First-principles data

According to r²SCAN, Cr2Ti4Na2O13 (space group C2/m, no. 12) has a magnetization M of 0.19 μB/atom.
At the PBEsol level, IrMo (space group R-3m, no. 166) shows a V/N of 14.6 Å³/atom. As measured, IrMo (Pmma) has a volume of 14.64 Å³/atom (diffraction).
At the PBEsol0 level, cubic perovskite HfPbO3 (4 GPa, Pmmm initial configuration) shows a calculated energy band gap of 4.13 eV. Experimentally, HfPbO3 (perovskite, Pbam) at ambient pressure has a band gap of 3.4 eV (optical measurement).
At the HSE06@PBE level, In4Se3S (space group P3m1, no. 156) (under biaxial strain of +1.5% in the (0001) plane) shows a calculated energy band gap of 0.80 eV.
At the r²SCAN level, Pb2ZrSnO6 (space group P4mm) shows a calculated energy band gap of 2.67 eV.
According to LDA, Al3Ni (space group R-3m, no. 166) ((0001) in-plane biaxial strain of +1.5%, no out-of-plane cell relaxation) (remark: doubtful) has a Fermi-surface average of vF of 6.534 10⁵ m/s.
At the r²SCAN level, Ta2O5 (space group Cmmm, no. 65) (under biaxial strain of +0.5% in the (100) plane) shows a cell parameter a of 3.831 Å, a b-axis lattice constant of 13.12 Å, a length of lattice vector c of 3.884 Å, a density ρ of 7.515 g/cm^3, an average nearest-neighbor distance of 1.940 Å and a shortest center-to-vertex distance in the O coordination polyhedron of 1.906 Å. Experiment gives unstrained Ta2O5 (β (orthorhombic)) a density of 8.18 g/cm³ (296 K).
At the LDA level, Cu4AlVO8 (space group P2/m) shows a DOS near EF (about ±0.4 eV) of 0.627 states/eV per atom and a highest spin moment of any atom of 0.000 μB.
At the PET-MAD-S 1.6 (machine-learned potential) level, Ni5Ge3 (space group C2/c, no. 15) (under biaxial strain of -2% in the (100) plane) shows a ΔE vs. the undeformed cell of 6.826 meV atom⁻¹ and an average in-plane normal stress (+ tensile, − compressive) of -4.633 GPa.
At the LDA level, MgZn2O3 (space group Cmc21) (+1.5% shear strain between [010] and [100]) shows an average nearest-neighbor distance of 1.946 Å, a shortest center-to-vertex distance in the O coordination polyhedron of 1.944 Å and a d_max from O to its first coordination shell of 1.959 Å.
At the PET-OMat-S (machine-learned potential) level, VHf2O6 (space group P-3m1, no. 164) (remark: without LO-TO splitting) shows a highest phonon wavenumber at q = 0 (without LO–TO splitting) of 599 cm-1.
According to LDA, BiMnS3 (space group C2/m, no. 12) has an electron effective mass of 0.58 m_0.
At the PET-OMat-S (machine-learned potential) level, Re2MoTi (space group Fm-3m, no. 225) (same cell size and shape as TiMoMn2) (remark: without LO-TO splitting) shows a highest phonon wavenumber at q = 0 (without LO–TO splitting) of 347 cm-1.
According to LDA, CdZnSSe (space group P3m1) (-2.4% uniaxial strain along [0001]) has an average transverse strain of 0.752 %.
At the PBEsol level, CdPbSe2 (space group R-3m, no. 166) (under biaxial strain of +1.5% in the (0001) plane) (remark: doubtful: the gap is so narrow that the bands may be inverted) shows an electron effective mass of 0.17 m_0.
According to r²SCAN, Ta3Ge5 (space group P4/mmm, no. 123) has a calculated energy band gap of 0.00 eV.
According to PBEsol, AlGa2N3 (space group Immm, no. 71) ([100] axis strained uniaxially by -1%) has a softest optical mode frequency at q = 0 (negative if unstable) of 168.8 cm-1 and a mean clamped-ion dielectric constant of 6.891.
At the PBE level, Bi2O2Se (space group I4/mmm, no. 139) shows a GH of 25.24 GPa, a Young's modulus E in the Hill approximation of 68.25 GPa, an elastic tensor component C11 of 148.4 GPa, an elastic tensor component C12 of 67.57 GPa and an elastic tensor component C13 of 39.75 GPa. Measurements on it find a Young's modulus of 59.9 GPa.
At the PET-OMat-S (machine-learned potential) level, Pt2V3Re3 (space group P-6m2, no. 187) shows an elastic tensor component C44 of 48.66 GPa.
According to PBE, Mn (space group Fmmm) (at 10 GPa) has a magnetization M of 0.00 μB/atom.
According to PBEsol, marcasite-type NiSb2 (under biaxial strain of -0.8% in the (010) plane) has a V/N of 20.4 Å³/atom. When unstrained NiSb2 (Pnnm) is measured, the volume is 19.00 Å³/atom (diffraction).
According to PBE, NaCuH2S2 (space group Pccm) has a ΔEf of -0.37 eV/atom.
According to PET-OMAD-S (machine-learned potential), Bi6AuGa3In2 (space group P3m1, no. 156) has an elastic tensor component C44 of 8.35 GPa, a polycrystalline Poisson's ratio ν (Hill average) of 0.382, a polycrystalline longitudinal sound velocity of 2.599 km/s, a transverse elastic wave velocity in the polycrystal of 1.136 km/s and a Debye temperature from elastic constants of 118.2 K.
According to r²SCAN, wurtzite AlSb (space group P63mc, no. 186) ([0001] axis strained uniaxially by -2.25%) has a cell parameter a of 4.377 Å, a length of lattice vector c of 7.022 Å, a density ρ of 4.239 g/cm^3, an average nearest-neighbor distance of 2.654 Å, a shortest center-to-vertex distance in the Sb coordination polyhedron of 2.654 Å and a d_max from Sb to its first coordination shell of 2.669 Å. Experiment gives unstrained AlSb (F-43m) a density of 4.28 g/cm³.
At the MACE-MPA-0+D3(BJ) (machine-learned potential) level, BeHgZnTe3 (space group Cm) shows a softest optical mode frequency at q = 0 (negative if unstable) of 33.84 cm-1.
At the EAM (force field) level, hcp Ag shows a softest optical mode frequency at q = 0 (negative if unstable) of 64.07 cm-1.
According to MACE-MPA-0 (machine-learned potential), Al8SrBa (space group Cmmm, no. 65) (remark: without LO-TO splitting) has a highest phonon wavenumber at q = 0 (without LO–TO splitting) of 321 cm-1.
At the PBEsol level, IrPtGeSi (space group Pm, no. 6) shows an average of the 10 shortest interatomic distances from the Ir site of 2.660 Å.
At the PBE level, Cr2FeS2Se2 (space group C2/m, no. 12) (under biaxial strain of -0.8% in the (001) plane) shows a cell parameter a of 12.56 Å, a b-axis lattice constant of 3.464 Å, a length of lattice vector c of 6.206 Å, a density ρ of 5.264 g/cm^3, an average nearest-neighbor distance of 2.430 Å and a shortest center-to-vertex distance in the Se coordination polyhedron of 2.468 Å.
At the SCAN level, rock-salt ZrC (space group Fm-3m) shows a DOS near EF (about ±0.2 eV) of 0.136 states/eV per atom, a Drude ħω_p (rms average over x, y and z) of 3.247 eV and a ρ × λ (directional average) of 31.79 10⁻¹⁶ Ω m².
According to SCAN, VZr3Hf2N6 (space group P3m1, no. 156) has a V/N of 11.2 Å³/atom.
At the PBE level, MgZnF4 (space group Cmmm) shows a GH of 40.92 GPa and a Young's modulus E in the Hill approximation of 107.5 GPa.